## LiNbO$_{3}$ (lithium niobium oxide) (space group R$\bar{3}$c), on the lattice of LiUO3
r2SCANh results
calculated band gap: 2.90 eV
experiment: LiNbO3 (R3c): optical gap 3.95 eV (taking the gap as indirect, at an unstated temperature, by optical absorption, on a near-stoichiometric single crystal)

## HfS$_{2}$ (hafnium sulfide) (space group Pca2$_{1}$)
RS-DDH results
calculated band gap: 1.73 eV
experiment: HfS2 (phase not stated): band gap 2.0 eV (bulk)

## Hf-Au-Cu-Ga compound Hf$_{4}$AuCu$_{2}$Ga (space group R$\bar{3}$m)
vdW-DF results
calculated band gap: 0.00 eV

## CsIO3 (space group R3m), -0.8% biaxial strain in the (0001) plane
HSE06@PBE results
calculated band gap: 4.10 eV
experiment: unstrained CsIO3 (R3m): band gap 4.2 eV (powder)

## C16H24Cl2N2O4 (space group P-1), +1% biaxial strain in the (001) plane
rVV10 results
calculated band gap: 1.59 eV

## Cu$_{4}$Hg$_{2}$SiGeS$_{4}$Se$_{4}$ (space group P1)
HSE06 results
calculated band gap: 1.09 eV

## CaRuN$_{3}$ (calcium ruthenium nitride) (space group Cmcm)
TM results
calculated band gap: 0.00 eV

## La-Mn-Sn compound LaMn$_{2}$Sn$_{2}$ (space group I4/mmm)
HSE06 results
calculated band gap: 0.00 eV

## Zn$_{2}$Sb$_{2}$O$_{7}$ (space group C2/m)
PBEsol results
calculated band gap: 1.40 eV

## YAlCl6 (space group C2), -1% biaxial strain in the (001) plane
B3LYP results
calculated band gap: 6.30 eV

## Ta-Re compound Ta$_{5}$Re$_{3}$ (space group P4/mmm)
HISS results
calculated band gap: 0.00 eV

## Cu$_{2}$HgSiS$_{2}$TeSe (space group P1), -1.5% biaxial strain in the (001) plane
PBEsol results
calculated band gap: 0.26 eV

## NbW2Mo8 (space group C2/m), -0.8% biaxial strain in the (010) plane
HSE06 results
calculated band gap: 0.00 eV

## Mg$_{4}$ZnSeTe$_{4}$ (space group R3m)
PBEsol results
calculated band gap: 1.48 eV

## Ni$_{3}$N (nickel nitride) (space group P6$_{3}$22), -0.5% uniaxial strain along [1-100]
r2SCAN+rVV10 results
calculated band gap: 0.00 eV

## B$_{3}$P$_{2}$As (space group Pmm2), at 8 GPa
SCAN0 results
calculated band gap: 2.62 eV

## tetragonal perovskite SrHfO$_{3}$
PBEsol results
calculated band gap: 4.07 eV
experiment: SrHfO3 (cubic perovskite, Pm-3m): band gap 6.1 eV

## InCl3 (space group Immm), at 2 GPa
HSE06+D3(BJ) results
calculated band gap: 3.79 eV

## Co2PdSiO4 (space group Fmm2), +1.5% biaxial strain in the (001) plane
HSE06 results
calculated band gap: 0.78 eV

## KCNS (space group Pbcm), +1% uniaxial strain along [100]
PBEsol results
calculated band gap: 3.93 eV

## Pd-Au-Sn compound Pd$_{12}$AuSn$_{3}$ (space group P4/mmm), -2% uniaxial strain along [001]
PBEsol results
calculated band gap: 0.00 eV

## Li2InBS4 (space group I-4)
r2SCAN results
calculated band gap: 3.55 eV

## AgSnTlS$_{3}$ (silver tin thallium sulfide) (space group Cmcm), +0.8% biaxial strain in the (001) plane
WC results
calculated band gap: 0.35 eV

## Zr$_{2}$Pd$_{2}$InAs (zirconium palladium indium arsenide) (space group I$\bar{4}$2d)
HSE06 results
calculated band gap: 0.69 eV